Si2Al (P4/mmm)
functional: AM05
calculated energy gap: 0.00 eV

H2 Hg2 O3 (P-3m1, #164), constrained to the H₂Cd₂O₃ lattice
functional: HSE06+D3(BJ)
frequency of the lowest Γ-point optical mode (negative values denote imaginary frequencies): -232.4 cm^-1

Ge1 K4 P4 Si1 (I222, #23), -2% [001] uniaxial strain
functional: r2SCAN
remark: without LO-TO splitting
top zone-centre optical mode: 450 cm^-1

Br4 Si1 (I-42m, #121), under 1 GPa
functional: PET-OMAD-S+D3(BJ) (machine-learned potential)
remark: without LO-TO splitting
top zone-centre optical mode: 472 cm^-1

Mg2Zn3Se4Te (R3m)
functional: SevenNet-l3i5 (machine-learned potential)
frequency of the lowest Γ-point optical mode (negative values denote imaginary frequencies): 29.64 cm^-1

Ba1 Pb2 Te3 (P-3m1, #164), constrained to the BaSn₂Te₃ lattice
functional: PBEsol
calculated minimum vertical band gap: 1.155 eV

Ir3 Mg1 (Imm2, #44)
functional: LDA
N(E) within ~0.2 eV of E_F: 0.477 states/eV per atom
average Fermi velocity: 5.480 10⁵ m/s

Cd4 Hg1 S1 Se4 (R3m, #160)
functional: r2SCAN+SOC
harmonic mean of the directional hole effective masses: 0.149 mₑ

CaIrGaSi (R3m), on the lattice of CaIrGaAl
functional: r2SCAN+rVV10
calculated energy gap: 0.00 eV

Al1 B1 S4 Zn1 (I-4, #82)
functional: r2SCAN
effective mass of electrons: 0.51 mₑ

Al1 V3 (P4/mmm, #123), -2.4% (100) biaxial strain
functional: MACE-MPA-0 (machine-learned potential)
total energy per atom referenced to zero strain: 8.847 meV/atom
average of the two in-plane principal stresses (tension taken as positive): -4.330 GPa

RbRhO2 (R-3m)
functional: PBEsol
atomic volume: 13.2 Å³/atom

C2 F6 S1 (P2₁/m, #11)
functional: HSE06+D3(BJ)
frequency of the lowest Γ-point optical mode (negative values denote imaginary frequencies): 15.12 cm^-1

α-KrF₂, under 2 GPa
functional: HISS
calculated minimum vertical band gap: 6.401 eV

Al5 Cu1 Mo2 (P4/mmm, #123)
functional: PBEsol
remark: doubtful
ρ_ab (phonon-limited, 300 K): 39.69 micro-ohm cm
phonon resistivity ρ_ph parallel to c at T = 300 K: 20.09 micro-ohm cm
dimensionless electron–phonon coupling λ_el-ph: 0.139
average distance an electron travels between collisions at 300 K: 23.41 nm

Al1 Na1 Se2 (R3m, #160)
functional: PBEsol
frequency of the lowest Γ-point optical mode (negative values denote imaginary frequencies): 110.2 cm^-1
orientationally averaged electronic relative permittivity ε_r,∞: 6.515
lattice thermal conductivity (κ_xx + κ_yy + κ_zz)/3 at 300 K: 3.798 W m⁻¹ K⁻¹
lattice thermal conductivity perpendicular to the c axis at 300 K: 4.762 W m⁻¹ K⁻¹
κ_ph ∥ c at 300 K: 1.871 W m⁻¹ K⁻¹
orientation-averaged phonon thermal conductivity at 300 K for isotopically pure material: 3.851 W m⁻¹ K⁻¹

N3 Ti1 W2 (R32, #155)
functional: PBEsol
N(E) within ~0.4 eV of E_F: 0.323 states/eV per atom

Al1 C2 Li1 O6 (R-3, #148)
functional: mBJ
effective mass of electrons: 1.44 mₑ

Lu1 O2 Sc1 (R-3m, #166)
functional: PBEsol
elastic stiffness c44: 51.72 GPa
polycrystalline Poisson's ratio ν (Hill average): 0.304
polycrystalline longitudinal elastic wave velocity v_l: 5.604 km s⁻¹
transverse wave speed c_T in a polycrystalline solid: 2.971 km s⁻¹
elastic-constant Debye temperature T_D: 395.5 K

Co1 Hf1 Ni1 Si3 (R3m, #160)
functional: PET-OMat-S (machine-learned potential)
VRH shear modulus G: 53.69 GPa
E_Hill: 143.8 GPa
elastic stiffness c11: 232.5 GPa
elastic stiffness c12: 97.97 GPa
elastic stiffness c13: 113.8 GPa
elastic stiffness c33: 225.4 GPa

C4 Ti1 V3 (Cmmm, #65)
functional: rev-vdW-DF2
N(E) within ~0.2 eV of E_F: 0.516 states/eV per atom

Ti3AlC (Pm-3m), +2.4% biaxial strain in the (001) plane
functional: PET-MAD-S 1.6 (machine-learned potential)
frequency of the lowest Γ-point optical mode (negative values denote imaginary frequencies): 224.6 cm^-1

Sc3AlN (P63/mmc)
functional: rev-vdW-DF2
atomic volume: 17.5 Å³/atom

Cu1 Hf3 Ni2 (P4/mmm, #123)
functional: SevenNet-l3i5 (machine-learned potential)
elastic stiffness c44: 32.14 GPa
polycrystalline Poisson's ratio ν (Hill average): 0.405
polycrystalline longitudinal elastic wave velocity v_l: 4.055 km s⁻¹
transverse wave speed c_T in a polycrystalline solid: 1.617 km s⁻¹
elastic-constant Debye temperature T_D: 214.3 K

Ga4PAs2Bi (Amm2)
functional: PBEsol
frequency of the lowest Γ-point optical mode (negative values denote imaginary frequencies): 27.64 cm^-1
lattice thermal conductivity (κ_xx + κ_yy + κ_zz)/3 at 300 K: 9.096 W m⁻¹ K⁻¹
orientation-averaged phonon thermal conductivity at 300 K for isotopically pure material: 9.198 W m⁻¹ K⁻¹

In1 S1 (Pnnm, #58), -1% (100) biaxial strain
functional: optB88-vdW
atomic volume: 24.6 Å³/atom
experiment: unstrained In1 S1 (Pnnm): volume 23.29 Å³/atom (diffraction)

Ge1 S5 Sr4 (I4/mmm, #139)
functional: PBEsol
remark: without LO-TO splitting
top zone-centre optical mode: 302 cm^-1

Mo3 Ti5 (Pmm2, #25)
functional: r2SCAN
atomic volume: 16.3 Å³/atom

As1 Br2 I1 Sr3 (P4/mmm, #123)
functional: LDA
harmonic mean of the directional hole effective masses: 0.315 mₑ
VRH shear modulus G: 20.79 GPa
E_Hill: 52.19 GPa
elastic stiffness c11: 87.20 GPa
elastic stiffness c12: 7.13 GPa

Ag3NbS4 (P-43m)
functional: r2SCAN
effective mass of electrons: 1.37 mₑ

Cu4 Mg1 Ti1 (Cmmm, #65)
functional: HSE06
frequency of the lowest Γ-point optical mode (negative values denote imaginary frequencies): 42.46 cm^-1

stannite Cu₂CdGeS₄
functional: PBEsol
elastic-constant Debye temperature T_D: 309.5 K